Relaxed structures from a DFT study of Co on C's site in SiC (F-43m); Co relaxed off the site, like an interstitial beside a vacancy

They can include metastable forms, forms that only their symmetry keeps from distorting, and reference structures, such as a clean host or a free molecule. Many lattices were held, and may come from another functional.

A supercell with the defect (31 C, 1 Co and 32 Si atoms, charge +2, net moment 1 μB), relaxed in r2SCAN:
64
Lattice="0 8.7081 0 -8.7081 0 0 0 0 8.7081" pbc="T T T"
Si -4.358 0.002 0.003
C -3.261 1.082 1.084
C -5.43 3.278 1.089
C -1.12 3.281 1.076
C -7.625 5.441 1.083
C -3.262 5.446 1.085
C -5.429 7.585 1.081
C -1.072 7.633 1.109
Co -6.784 1.873 1.875
Si -4.29 2.179 2.18
Si -0.151 2.237 2.239
Si -6.53 4.412 2.184
Si -2.193 4.368 2.181
Si -4.333 6.515 2.185
Si -0.008 6.507 2.185
Si -2.191 8.703 2.185
Si -6.461 8.506 2.293
C -5.43 1.087 3.28
C -1.12 1.074 3.283
C -7.597 3.271 3.273
C -3.263 3.272 3.274
C -5.432 5.446 3.274
C -1.098 5.436 3.265
C -7.644 7.561 3.302
C -3.266 7.615 3.268
Si -6.53 2.182 4.414
Si -2.193 2.18 4.37
Si -4.347 4.359 4.361
Si -0.022 4.357 4.358
Si -6.525 6.506 4.38
Si -2.177 6.53 4.363
Si -4.344 8.687 4.371
Si -0.005 8.703 4.358
C -7.625 1.081 5.442
C -3.262 1.084 5.448
C -5.432 3.273 5.448
C -1.098 3.264 5.438
C -7.626 5.439 5.441
C -3.264 5.446 5.447
C -5.444 7.612 5.446
C -1.087 7.622 5.449
Si -4.333 2.184 6.517
Si -0.008 2.183 6.508
Si -6.525 4.378 6.508
Si -2.177 4.361 6.532
Si -4.348 6.533 6.534
Si -0.011 6.528 6.53
Si -6.527 8.704 6.517
Si -2.179 8.698 6.534
C -5.429 1.08 7.587
C -1.072 1.108 7.635
C -7.644 3.3 7.563
C -3.266 3.266 7.617
C -5.444 5.445 7.614
C -1.087 5.448 7.624
C -7.602 7.634 7.636
C -3.266 7.626 7.628
Si -6.461 2.292 8.508
Si -2.191 2.183 8.705
Si -4.344 4.369 8.688
Si -0.005 4.356 8.705
Si -6.527 6.515 8.706
Si -2.179 6.532 8.7
Si -0.058 8.65 8.651

A supercell with the defect (107 C, 1 Co and 108 Si atoms, charge +2, net moment 1 μB), relaxed in r2SCAN:
216
Lattice="0 13.0622 0 -13.0622 0 0 0 0 13.0622" pbc="T T T"
Si -8.704 0 0
Si -4.359 0 -0.001
Si -10.879 10.859 0.001
C -7.612 1.083 1.083
C -3.27 1.088 1.089
C -9.787 3.277 1.088
C -5.445 3.266 1.086
C -1.123 3.286 1.075
C -11.979 5.448 1.08
C -7.62 5.443 1.085
C -3.276 5.451 1.084
C -9.796 7.618 1.086
C -5.441 7.622 1.087
C -1.092 7.619 1.087
C -11.975 9.789 1.09
C -7.611 9.786 1.086
C -3.26 9.802 1.092
C -9.779 11.935 1.083
C -5.442 11.971 1.088
C -1.07 11.989 1.112
Co -11.148 1.857 1.857
Si -8.639 2.179 2.179
Si -4.362 2.179 2.178
Si -0.158 2.241 2.241
Si -10.885 4.419 2.18
Si -6.525 4.361 2.174
Si -2.207 4.376 2.182
Si -8.7 6.539 2.175
Si -4.359 6.536 2.177
Si -0.008 6.538 2.177
Si -10.883 8.699 2.18
Si -6.524 8.703 2.179
Si -2.183 8.702 2.179
Si -8.682 10.851 2.188
Si -4.357 10.882 2.179
Si -0.005 10.85 2.188
Si -6.523 13.054 2.179
Si -2.203 13.061 2.186
Si -10.811 12.85 2.3
C -9.787 1.088 3.277
C -5.445 1.086 3.266
C -1.123 1.075 3.287
C -11.949 3.267 3.267
C -7.612 3.273 3.273
C -3.273 3.267 3.267
C -5.444 5.444 3.265
C -1.093 5.441 3.262
C -9.788 5.451 3.27
C -11.976 7.616 3.266
C -7.616 7.618 3.266
C -3.269 7.618 3.266
C -9.794 9.785 3.271
C -5.442 9.794 3.266
C -1.097 9.786 3.27
C -11.996 11.908 3.31
C -7.619 11.969 3.266
C -3.27 11.968 3.268
Si -10.885 2.18 4.419
Si -6.525 2.174 4.361
Si -2.207 2.182 4.375
Si -8.702 4.36 4.36
Si -4.361 4.358 4.357
Si -0.022 4.361 4.361
Si -10.885 6.537 4.359
Si -6.529 6.532 4.356
Si -2.184 6.533 4.358
Si -8.701 8.699 4.36
Si -4.355 8.707 4.358
Si -0.004 8.7 4.36
Si -10.879 10.839 4.391
Si -6.525 10.878 4.361
Si -2.182 10.88 4.359
Si -8.694 13.037 4.375
Si -4.359 13.058 4.359
Si -0.007 13.054 4.367
C -11.979 1.08 5.448
C -7.62 1.085 5.443
C -5.444 3.265 5.444
C -1.093 3.262 5.441
C -11.974 5.435 5.435
C -7.618 5.443 5.444
C -3.269 5.442 5.442
C -9.797 7.617 5.446
C -5.442 7.619 5.444
C -1.093 7.616 5.444
C -7.618 9.793 5.445
C -3.267 9.795 5.445
C -9.799 11.963 5.449
C -5.442 11.97 5.445
C -1.092 11.97 5.446
C -3.276 1.084 5.451
C -9.788 3.27 5.452
C -11.979 9.778 5.459
Si -8.7 2.175 6.539
Si -4.359 2.177 6.536
Si -0.008 2.177 6.538
Si -10.885 4.359 6.537
Si -6.529 4.357 6.532
Si -2.184 4.358 6.533
Si -8.704 6.533 6.532
Si -4.355 6.533 6.533
Si -0.006 6.532 6.531
Si -10.884 8.7 6.54
Si -6.528 8.706 6.534
Si -2.18 8.707 6.534
Si -8.702 10.876 6.539
Si -4.354 10.882 6.535
Si -0.004 10.879 6.536
Si -10.884 13.052 6.54
Si -6.527 13.056 6.536
Si -2.182 13.059 6.535
C -9.796 1.086 7.618
C -5.441 1.087 7.622
C -1.092 1.087 7.619
C -11.976 3.266 7.616
C -7.616 3.265 7.618
C -3.269 3.265 7.618
C -9.797 5.446 7.617
C -5.442 5.443 7.619
C -1.093 5.444 7.617
C -11.976 7.619 7.619
C -7.619 7.62 7.62
C -3.267 7.62 7.621
C -9.797 9.793 7.622
C -5.442 9.796 7.622
C -1.091 9.797 7.623
C -11.976 11.97 7.621
C -7.618 11.97 7.621
C -3.266 11.973 7.624
Si -0.002 -0.001 8.702
Si -10.883 2.18 8.698
Si -6.524 2.179 8.703
Si -2.183 2.179 8.702
Si -8.701 4.361 8.699
Si -4.355 4.358 8.706
Si -0.004 4.36 8.699
Si -10.884 6.54 8.7
Si -6.528 6.534 8.706
Si -2.18 6.534 8.707
Si -8.704 8.708 8.708
Si -4.354 8.709 8.709
Si -0.004 8.709 8.709
Si -10.884 10.882 8.705
Si -6.528 10.883 8.71
Si -2.179 10.884 8.709
Si -8.704 13.059 8.704
Si -4.353 13.059 8.711
C -11.975 1.09 9.789
C -7.611 1.086 9.786
C -3.26 1.091 9.802
C -9.794 3.271 9.785
C -5.442 3.266 9.795
C -1.097 3.269 9.787
C -7.618 5.445 9.793
C -3.267 5.445 9.795
C -11.979 5.459 9.778
C -9.797 7.622 9.793
C -5.442 7.622 9.797
C -1.091 7.623 9.797
C -11.972 9.802 9.802
C -7.619 9.798 9.798
C -3.265 9.799 9.8
C -9.796 11.97 9.793
C -5.441 11.974 9.8
C -1.085 11.978 9.802
Si -10.879 4.391 10.839
Si -10.879 0.001 10.858
Si -8.682 2.188 10.851
Si -4.357 2.179 10.881
Si -0.005 2.188 10.85
Si -6.525 4.361 10.878
Si -2.182 4.359 10.88
Si -8.702 6.539 10.876
Si -4.354 6.535 10.882
Si -0.004 6.537 10.879
Si -10.884 8.705 10.881
Si -6.528 8.71 10.883
Si -2.179 8.709 10.883
Si -8.706 10.883 10.883
Si -4.354 10.885 10.885
Si -0.007 10.881 10.881
Si -6.529 13.061 10.883
Si -2.181 13.057 10.881
C -9.779 1.083 11.935
C -11.996 3.31 11.908
C -5.442 1.088 11.971
C -1.07 1.112 11.989
C -7.619 3.266 11.969
C -3.27 3.268 11.969
C -9.799 5.448 11.963
C -5.442 5.445 11.97
C -1.092 5.446 11.97
C -11.976 7.621 11.97
C -7.618 7.621 11.971
C -3.266 7.624 11.973
C -9.796 9.793 11.971
C -5.441 9.8 11.974
C -1.085 9.802 11.978
C -11.952 11.992 11.992
C -7.624 11.975 11.976
C -3.26 11.979 11.979
Si -10.811 2.3 12.85
Si -8.694 4.375 13.037
Si -0.053 13.01 13.01
Si -6.523 2.179 13.054
Si -2.203 2.186 13.06
Si -4.359 4.359 13.058
Si -0.007 4.367 13.054
Si -10.884 6.541 13.052
Si -6.527 6.536 13.056
Si -2.182 6.535 13.059
Si -8.704 8.704 13.059
Si -4.353 8.711 13.059
Si -0.002 8.702 13.061
Si -6.529 10.883 13.061
Si -2.181 10.881 13.057

A supercell with the defect (31 C, 1 Co and 32 Si atoms, charge +2, net moment 1 μB), relaxed in HSE06 with r2SCAN's correction to the forces for the k-mesh:
64
Lattice="0 8.6873 0 -8.6873 0 0 0 0 8.6873" pbc="T T T"
Si -4.347 0.003 0.001
C -3.254 1.078 1.08
C -5.421 3.269 1.083
C -1.117 3.271 1.071
C -7.609 5.427 1.079
C -3.256 5.431 1.081
C -5.418 7.566 1.079
C -1.069 7.615 1.106
Co -6.761 1.861 1.863
Si -4.28 2.174 2.172
Si -0.15 2.233 2.231
Si -6.515 4.4 2.174
Si -2.187 4.358 2.173
Si -4.322 6.498 2.177
Si -0.009 6.49 2.177
Si -2.186 8.682 2.177
Si -6.445 8.477 2.293
C -5.421 1.081 3.27
C -1.117 1.069 3.272
C -7.586 3.26 3.262
C -3.256 3.263 3.265
C -5.422 5.431 3.265
C -1.097 5.421 3.257
C -7.631 7.538 3.296
C -3.259 7.595 3.259
Si -4.336 4.349 4.348
Si -0.019 4.346 4.344
Si -2.172 6.515 4.35
Si -0.005 8.682 4.346
Si -6.515 2.176 4.398
Si -2.187 2.175 4.356
Si -6.51 6.489 4.368
Si -4.333 8.666 4.357
C -7.609 1.077 5.428
C -3.256 1.079 5.432
C -5.422 3.264 5.433
C -1.097 3.255 5.423
C -7.611 5.427 5.428
C -3.258 5.432 5.433
C -5.433 7.593 5.432
C -1.087 7.603 5.437
Si -4.322 2.179 6.497
Si -0.009 2.179 6.488
Si -6.51 4.37 6.487
Si -2.172 4.351 6.513
Si -4.337 6.518 6.516
Si -0.01 6.515 6.513
Si -6.511 8.684 6.498
Si -2.173 8.679 6.517
C -7.631 3.294 7.54
C -5.418 1.077 7.568
C -1.069 1.104 7.617
C -3.259 3.257 7.597
C -5.433 5.43 7.595
C -1.087 5.435 7.605
C -7.585 7.617 7.618
C -3.26 7.608 7.61
Si -6.445 2.295 8.475
Si -0.056 8.632 8.631
Si -2.186 2.178 8.68
Si -0.005 4.348 8.681
Si -4.333 4.358 8.665
Si -6.511 6.5 8.682
Si -2.173 6.519 8.677

A supercell with the defect (31 C, 1 Co and 32 Si atoms, charge +2, net moment 1 μB), relaxed in PBEsol with r2SCAN's correction to the forces for the k-mesh:
64
Lattice="0 8.7165 0 -8.7165 0 0 0 0 8.7165" pbc="T T T"
C -3.266 1.076 1.077
C -5.436 3.29 1.077
C -1.114 3.272 1.075
C -7.638 5.445 1.077
C -3.269 5.446 1.084
C -5.441 7.594 1.07
C -1.084 7.631 1.105
Co -6.681 2.008 2.01
Si -4.284 2.178 2.176
Si -0.117 2.238 2.236
Si -6.543 4.434 2.19
Si -2.19 4.368 2.177
Si -4.343 6.527 2.179
Si -0.009 6.516 2.181
Si -6.479 8.566 2.244
Si -2.193 8.711 2.182
C -5.436 1.075 3.292
C -1.114 1.073 3.274
C -7.621 3.298 3.3
C -3.267 3.274 3.276
C -1.103 5.442 3.265
C -5.436 5.453 3.276
C -7.65 7.586 3.279
C -3.273 7.623 3.266
Si -0.003 8.711 4.35
Si -6.543 2.192 4.432
Si -2.19 2.178 4.366
Si -4.352 4.363 4.362
Si -0.028 4.367 4.365
Si -6.535 6.523 4.369
Si -2.183 6.536 4.36
Si -4.353 8.692 4.374
C -7.638 1.075 5.447
C -3.269 1.082 5.448
C -1.103 3.263 5.444
C -7.633 5.444 5.446
C -3.269 5.447 5.449
C -5.454 7.615 5.448
C -1.09 7.626 5.446
C -5.436 3.274 5.455
Si -4.343 2.181 6.525
Si -0.009 2.183 6.514
Si -6.535 4.371 6.521
Si -2.183 4.362 6.535
Si -4.356 6.535 6.533
Si -0.015 6.529 6.528
Si -6.534 8.709 6.518
Si -2.186 8.702 6.528
C -5.441 1.068 7.596
C -1.084 1.103 7.632
C -7.65 3.277 7.588
C -3.273 3.264 7.625
C -5.454 5.446 7.616
C -1.09 5.444 7.628
C -7.613 7.631 7.633
C -3.271 7.626 7.628
Si -6.479 2.246 8.564
Si -0.09 8.624 8.622
Si -2.193 2.184 8.709
Si -4.353 4.375 8.69
Si -0.003 4.352 8.709
Si -6.534 6.519 8.707
Si -2.186 6.53 8.7
Si -4.363 8.711 8.709
